{"formula": "TeSe", "sg": "P212121", "case": "(010) surface, 6.6 Å film", "xc": "GGA-PBEsol", "⟨d_NN⟩ [Å]": 2.540, "slab thickness between the outermost nuclei [Å]": 5.665, "minimum interatomic distance [Å]": 2.471}
{"formula": "Sr₅Bi₃", "sg": "P6₃/mcm, No. 193", "case": "K-for-Sr substitution (K_Sr) (14-fold site), 1 in 20", "xc": "HSE", "remark": "doubtful: a missing or small moment may come from starting with too little spin, or none", "electronic DOS in a window of about ±0.4 eV centered on the Fermi energy [states/eV per atom]": 0.227}
{"formula": "HfS3", "sg": "P21/m", "xc": "r2SCAN+rVV10", "unit-cell parameter a [Å]": 5.102, "b-axis lattice constant [Å]": 3.596, "c [Å]": 8.987, "angle β between the conventional lattice vectors a and c [°]": 97.43, "observed": "a = 5.114, b = 3.608, c = 8.974 Å (monoclinic ZrSe3-type, powder XRD, on the paper's own axes)"}
{"formula": "Ga2S3", "sg": "I41md", "xc": "r2SCAN+D3(BJ)", "remark": "doubtful: it includes the strain energy of another functional's geometry", "ΔE_f [eV atom⁻¹]": -0.85, "observed": "Ga2S3 (Cc): formation enthalpy -516.3 kJ/mol (298 K)"}
{"formula": "Cs₂TlSb", "sg": "Imm2, No. 44", "xc": "GGA-PBEsol", "remark": "doubtful: the gap is so narrow that the bands may be crossed or inverted", "calculated direct gap E_g,dir [eV]": 0.584}
{"formula": "cesium ozonide (CsO₃)", "sg": "P2₁/c, No. 14", "case": "(100) surface plane, 11.6 Å film", "xc": "HSE", "remark": "doubtful: it includes the strain energy of another functional's geometry", "surface energy per unit area [J/m2]": 0.02}
{"formula": "tantalum diarsenide (TaAs₂)", "sg": "C2/m, No. 12", "case": "(010) surface plane, 8.4 Å film", "xc": "HSE", "remark": "doubtful", "work function [eV]": 4.71}
{"formula": "Rh₅Ge₃(100) slab", "sg": "Pbam, No. 55", "case": "13.5 Å film", "xc": "optPBE-vdW", "work function [eV]": 4.69}